Calculated properties

formula, symmetry, case, experiment, theory, remark, result
Cu3NiAl8, Pm-3m, on the lattice of NiPt3Al8, -, PBEsol, doubtful, average DOS within approximately ±0.4 eV of the Fermi level 0.306 states/eV per atom
B3Pd, P-6m2, -, -, r2SCAN+SOC, -, average DOS within approximately ±0.2 eV of the Fermi level 0.300 states/eV per atom; mean Fermi speed 5.743 10⁵ m/s
ordered As2Se1.5Te1.5, Cm, "(100) in-plane biaxial strain of -3%, no out-of-plane cell relaxation", -, evGW@r2SCAN, -, calculated smallest direct gap 0.667 eV
SnO, P63mc, -, SnO (P4/nmm): volume = 17.46 Å³/atom (diffraction), vdW-DF3-opt2, -, cell volume per atom 17.3 Å³/atom
Hf3MnO, Pm-3m, -, -, revTPSS, -, magnetization M 0.53 μ_B/atom
Al2B3N5, R3m, at 5 GPa, -, SCAN0, -, calculated smallest direct gap 6.307 eV
TiCo3Zn2, P4/mmm, -, -, optB88-vdW, -, average DOS within approximately ±0.2 eV of the Fermi level 0.608 states/eV per atom
Fe5HfS6, P-31m, -, -, HSE06, not the ground state, cell volume per atom 14.4 Å³/atom
CaWO4, I41/a, -, -, HSE06, -, calculated smallest direct gap 5.705 eV
Nb2Zn, I4/mcm, -, -, r2SCAN, -, volumetric mass density 8.315 g/cm^3; mean nearest-neighbour (NN) spacing 2.651 angstrom; a-axis lattice constant 6.267 angstrom; lattice parameter c 5.109 angstrom; average distance from the Zn site to its 10 nearest neighbors 2.670 angstrom
Rh3Ti, Pm-3m, -, volume = 13.96 Å³/atom (diffraction), rMS-RPBEl, -, cell volume per atom 14.0 Å³/atom
CsVOBrCl3, P1, -, -, r2SCAN, -, calculated band gap 1.17 eV
Cl2NbTe2, C2/m, -, -, r2SCAN+rVV10, doubtful: it includes the strain energy of another functional's geometry, ΔE_f -0.92 eV/atom
ordered Ba0.5Ca0.5Sr2InO, I4/mmm, -, -, HSE06, -, frequency of the lowest Γ-point optical mode (negative values denote imaginary frequencies) 22.01 cm⁻¹
PdAuO2, P2/m, -, -, HSE06, -, calculated band gap 0.00 eV
I6MnSr2, P-31m, -, -, LDA, doubtful, directional harmonic mean hole mass ⟨1/m_h*⟩⁻¹ 1.281 mₑ
InS, R3m, -2.4% biaxial strain parallel to (0001), unstrained InS (Pnnm): volume = 23.29 Å³/atom (diffraction), rev-vdW-DF2, -, cell volume per atom 25.8 Å³/atom
FePb2, Fmmm, -, -, PBEsol, -, average DOS within approximately ±0.4 eV of the Fermi level 0.791 states/eV per atom; largest atomic spin magnetic moment 2.385 Bohr magnetons
CsKMgSe2, I-4m2, -, -, HSE06, -, cell volume per atom 35.7 Å³/atom
AsSe, R-3m, -, -, LDA, -, average DOS within approximately ±0.4 eV of the Fermi level 0.558 states/eV per atom
InSSeY, R3m, -, -, MACE-MPA-0 (machine-learned potential), -, bulk modulus B_0 21 GPa
TiCu4ZnAl2, P4/mmm, -, -, PBEsol, -, bulk modulus B_0 138 GPa
Ba2GaSi3, Pmm2, -, -, r2SCAN, -, cell volume per atom 25.8 Å³/atom
TiV2, Cmmm, -, -, r2SCAN, -, volumetric mass density 5.696 g/cm^3; mean nearest-neighbour (NN) spacing 2.561 angstrom; a-axis lattice constant 4.343 angstrom; unit-cell parameter b 13.14 angstrom; lattice parameter c 3.060 angstrom; average distance from the V site to the atoms in its nearest-neighbour shell 2.691 angstrom
N3OZr4, Cmmm, -, -, PBEsol, -, Debye temperature from elastic constants 618.5 K
HfNbRuZn, I4/mmm, +3.38% shear strain between [001] and [110], -, LDA, -, average DOS within approximately ±0.2 eV of the Fermi level 0.719 states/eV per atom; strain-induced change in total energy 4.142 meV per atom; τ_shear 2.585 GPa
N3ScY2, Immm, -, -, PBEsol, -, bulk modulus B_0 181 GPa
HfV2S2Se4, P3m1, -, -, r2SCAN+rVV10, -, average DOS within approximately ±0.2 eV of the Fermi level 0.395 states/eV per atom; spin polarisation near the Fermi level 80.61 %; largest atomic spin magnetic moment 1.343 Bohr magnetons
CrFeV4, P4/mmm, +1% biaxial strain parallel to (001), -, r2SCAN, -, average DOS within approximately ±0.2 eV of the Fermi level 0.657 states/eV per atom; strain-induced change in total energy 3.406 meV per atom; direction-averaged in-plane stress σ_ip (positive for tension) 4.320 GPa
AlF6Y, Fm-3m, -, -, r2SCAN, -, ΔE_f -4.14 eV/atom
ordered Sc0.8Al0.2N, Immm, -, -, r2SCAN, without LO-TO splitting, ω_max(Γ) 710 cm⁻¹
ordered Cd0.125Hg0.375Zn0.5S, P3m1, -, -, Stillinger-Weber (force field), without LO-TO splitting, ω_max(Γ) 451 cm⁻¹